Calculated properties

compound  symmetry  system  theory  result  experiment
palmierite-type Ba$_{3}$V$_{2}$O$_{8}$  -  -  revTPSS  energy of formation -2.89 eV per atom  -
alpha-CaSiN$_{2}$  -  -  HSEsol  energy of formation -1.41 eV per atom  -
rock salt VN  -  -  optB86b-vdW  spin moment of V 0.00 μB  -
diamond-cubic Ge  Fd$\bar{3}$m  on the r2SCAN structure  LC-ωPBE  calculated band gap 4.74 eV  -
BaH$_{2}$  Pnma  -  HSE06 hybrid DFT  calculated least direct gap 4.44 eV  -
rock salt NaF  Fm$\bar{3}$m  -  r2SCAN meta-GGA  bulk modulus 54 GPa  bulk modulus = 48 GPa (rocksalt, adiabatic)
hexagonal Pd$_{2}$Ge  P$\bar{6}$2m  -  r2SCAN meta-GGA  lattice constant a 6.686 Å; lattice constant c 3.526 Å  a = 6.712, c = 3.408 Å (Fe2P type)
cubic Cs$_{2}$AgSbCl$_{6}$  -  -  vdW-DF3-opt2  lattice constant a 10.624 Å  a = 10.664 Å (single crystal, 213 K, single-crystal X-ray diffraction)